Calculated properties

* GeNi<sub>2</sub>Pt<sub>6</sub>Si<sub>3</sub> [#6]: GGA-PBEsol (remark: doubtful: it includes the strain energy of another functional's geometry) energy of mixing from Ni8GeSi3 and Pt8GeSi3 in the Pm structure 24.17 meV/atom
* rutile magnesium fluoride(001) slab [#136], slab thickness = 4.5 Å: DFT-LDA electron affinity 2.10 eV
* In2GaAlN4 [R3m], (11-20) surface, 8.3 Å film: GGA-PBEsol surface energy 1.46 J/m2
* palladium tantalum selenide (PdTa<sub>2</sub>Se<sub>5</sub>), 2D sheet: GGA-PBEsol work function 5.04 eV
* CGe<sub>3</sub>Si<sub>4</sub> [#38], V<sub>Si</sub><sup>0</sup> (next to 2 C), pure-element reservoirs, 32-atom supercell: GGA-PBEsol formation energy 0.77 eV
* Ba3CaZr4O12 [P-42m]: DFT-LDA volume 13.9 Å³/atom
* GeSiCSn [R3m], neutral Si vacancy, 28-atom cell: GGA-PBE largest shift of a host atom 0.447 Å
* ZnTe [F-43m], (110) surface, 17.5 Å film: HSE06@PBE electron affinity 3.47 eV [measured: ZnTe (cubic, F-43m): electron affinity = 3.5 eV]
* indium gallium nitride (InGaN<sub>2</sub>) [#156], (11-20) facet, slab thickness = 6.8 Å: GGA-PBE surface energy 1.19 J/m2
* MgTe (magnesium telluride) [#181], (10-10) facet, slab thickness = 10.3 Å: MS2 electron affinity 3.56 eV
* Ni-Cu-Al compound NiCuAl [#8], (010) facet, slab thickness = 4.1 Å: PET-OMat-S (machine-learned potential) surface energy 1.80 J/m2
* NiFe [P4mm]: GGA-PBE density of states within about 0.2 eV of the Fermi level 0.758 states/eV per atom, spin polarisation near the Fermi level -47.62 %, largest spin moment on one atom 2.653 μB [measured: Fe0.5Ni0.5 (alloy, Fm-3m): ordered moment = 2.54 μB (single crystal, for Fe, 300 K, disordered, neutron scattering)]
* InAlPAs [R3m], (11-20) surface, 8.2 Å film: GGA-PBE surface energy 0.53 J/m2
* O<sub>8</sub>SiSn<sub>3</sub> [#65]: HSE06@PBE calculated widest gap near the Fermi level 3.104 eV, calculated gap between filled and empty levels 3.104 eV
* As<sub>3</sub>Ca<sub>12</sub>N<sub>4</sub>P [#6]: rev-vdW-DF2 hole mass (harmonic mean over directions) 0.302 m_e
* rhodium iridium oxide (RhIr<sub>3</sub>O<sub>8</sub>) [#65], Rh<sub>Ir</sub><sup>0</sup> (site 2 of 2), calculated in a cell of 24 atoms: RPBE density of states within about 0.4 eV of the Fermi level 0.474 states/eV per atom
* As<sub>3</sub>Ga<sub>5</sub>P<sub>2</sub>(100) slab [#44], slab thickness = 3.9 Å: HSE06@PBE (remark: doubtful: the k-points may have missed a band edge, or a crossing of bands) calculated smallest direct gap 2.427 eV [measured: bulk GaAs0.6P0.4 (alloy, F-43m): band gap = 1.91 eV (300 K)]
* MgSnN<sub>2</sub> (magnesium tin nitride) [#160]: PET-OMAD-S (machine-learned potential) volume 14.1 Å³/atom
* Hf<sub>2</sub>O<sub>5</sub>SSn, 2D sheet: GGA-PBE (remark: doubtful) ionization potential 5.87 eV
* zinc-blende cadmium selenide: r²SCAN hole mass (harmonic mean over directions) 0.228 m_e, shear modulus (Hill average) 15.17 GPa, Young's modulus (Hill average) 41.50 GPa, elastic constant C11 63.52 GPa, elastic constant C12 46.52 GPa, elastic constant C44 22.36 GPa [measured: CdSe (F-43m): Young's modulus = 53 GPa (film, on GaSb (211)B substrate, nanoindentation); CdSe (P63mc): hole mass = 0.6 m_e (density-of-states), shear modulus = 15 GPa (polycrystal, 298 K)]
* B31 nickel monosilicide(001) slab, slab thickness = 8.3 Å: RPBE work function 4.15 eV [measured: NiSi (Pnma): work function = 4.82 eV]
* S<sub>3</sub>SeW<sub>2</sub> [#8]: HSE calculated band gap 1.41 eV
* calcium silver phosphide (CaAgP) [#189]: PET-MAD-S 1.6 (machine-learned potential) volume 20.0 Å³/atom [measured: volume = 19.93 Å³/atom (diffraction)]
* magnesium cadmium telluride (Mg<sub>2</sub>Cd<sub>3</sub>Te<sub>5</sub>) [#160], (11-20) facet, slab thickness = 4.6 Å: GGA-PBEsol mean distance to the nearest neighbour 2.733 Å, distance between the film's outermost nuclei 2.829 Å, shortest distance between two atoms 2.720 Å